Calculated properties

| Compound | Space group | System | Functional | Remark | CBM effective mass [m₀] | lab value |
|---|---|---|---|---|---|---|
| cubic titanium(IV) oxide (TiO2) | Fd-3m | (110) plane strained biaxially by -2.25%, remaining dimensions unchanged | DFT-PBE | - | 0.88 | unstrained TiO2 (anatase, I41/amd): electron mass 1 m_e (smallest effective mass, slightly oxygen-deficient) |
| orthorhombic ordered Zr0.5Hf0.5O2 | Pmmn | lattice parameters set to ZrTiO4 values | revTPSS | - | 0.97 | - |
| cubic carbon (C) | Ia-3 | biaxial ε∥ = -2.4%, (110) plane | DFT-r2SCAN | - | 0.42 | unstrained C (diamond, Fd-3m): electron mass 0.386 m_e (single crystal, conductivity, time-resolved cyclotron resonance) |
| rhombohedral AuLi7O4 | R-3m | - | DFT (LDA) | - | 1.80 | - |
| monoclinic ordered MgGe0.5Si0.5N2 | Pc | [100], [010] shear strain component = +4.5% | DFT-r2SCAN | - | 0.31 | - |
| Ge4SSe3 | Pm | - | vdW-DF-C09 | - | 0.20 | - |
| tetragonal Ba4Hf5O15Pb | P4/mmm | - | mBJ | - | 0.96 | - |
| cubic dicopper selenide (Cu2Se) | Pn-3m | - | DFT (LDA) | - | 0.24 | - |
| KScHf2O6 | P4/mmm | - | DFT-PBE | doubtful | 0.90 | - |
| orthorhombic O10Sb2TaV | Amm2 | biaxial ε∥ = +2.25%, (010) plane | DFT-PBEsol | doubtful: the differences between the cells may be largely numerical noise or rounding | 0.47 | - |
| monoclinic ordered Ga0.5Al0.5Sb | Cm | uniaxially strained by +0.8% along [001] | DFT-PBE | - | 0.09 | - |
| trigonal ordered ZnSe0.5Te0.5 | P3m1 | - | DFT-PBEsol | - | 0.09 | - |
| α-Si3N4 | P31c | -2.25% biaxial strain in the (0001) plane, other dimensions held | DFT (LDA) | - | 0.66 | Si3N4 (amorphous): electron mass 0.5 m_e (film, approximate value) |
| orthorhombic O6Pb2ScTa | Pmm2 | uniaxially strained by -3% along [100] | DFT-r2SCAN | - | 0.35 | - |
| Ge2CO2 | I-4m2 | - | PBE+D3 | - | 0.28 | - |
| Li2TaNbO6 | R3 | +2.4% biaxial strain in the (0001) plane, other dimensions held | DFT-PBEsol | - | 1.17 | - |
| monoclinic BGaIn2P4 | Pm | - | LAK | - | 0.23 | - |
| cubic caesium hexafluoroaluminate | Fm-3m | uniaxially strained by +2% along [111] | RPBE | - | 0.46 | - |
| monoclinic ordered GaP0.25As0.75 | Pc | biaxial ε∥ = +3%, (010) plane | DFT-PBEsol | doubtful: the gap is so narrow that the bands may be inverted | 0.03 | GaP0.25As0.75 (alloy, F-43m): electron mass 0.15 m_e (5.7e+18 carriers per cm³, 300 K, n-type, reflectivity and Faraday rotation) |
| orthorhombic O6PbSnSrTi | Pmmm | at a pressure of 2.5 GPa | DFT-PBE | - | 0.40 | - |
| tetragonal AlO6ScY2 | P4/mmm | - | DFT-PBEsol | - | 0.48 | - |
| GaAl3O6 | R3 | - | MS2 | - | 0.37 | - |
| rhombohedral BrKO3 | R3m | - | DFT-PBE | - | 0.85 | - |
| orthorhombic As4B2Ba3 | P212121 | biaxial ε∥ = +1%, (010) plane | DFT-PBEsol | doubtful | 0.75 | - |
| HfSSe | - | 2D sheet | DFT-PBEsol | - | 0.35 | - |
| orthorhombic ordered CsAuBr2.5Cl0.5 | Fmm2 | - | PBE+D3(BJ) | - | 0.26 | - |
| triclinic AsO8SbV2 | P1 | - | DFT (LDA) | doubtful | 2.50 | - |
| trigonal BaO3Sr2 | P-3m1 | - | DFT-PBEsol | - | 0.52 | - |
| monoclinic HfO8Si2Sn | P2 | (010) plane strained biaxially by +2%, remaining dimensions unchanged | DFT-PBE | - | 0.44 | - |
| monoclinic AsB3N2 | Cm | - | mBJ | - | 0.52 | - |
| tetragonal O6PbSrZr2 | P4/mmm | lattice parameters set to SrPbTi2O6 values | SCAN | doubtful | 0.84 | - |
| defect chalcopyrite cadmium selenogallate | - | biaxial ε∥ = -0.5%, (001) plane | revTPSS | - | 0.15 | unstrained CdGa2Se4 (I-4): electron mass 0.14 m_e (single crystal, 13 K, analysis of measured exciton spectra) |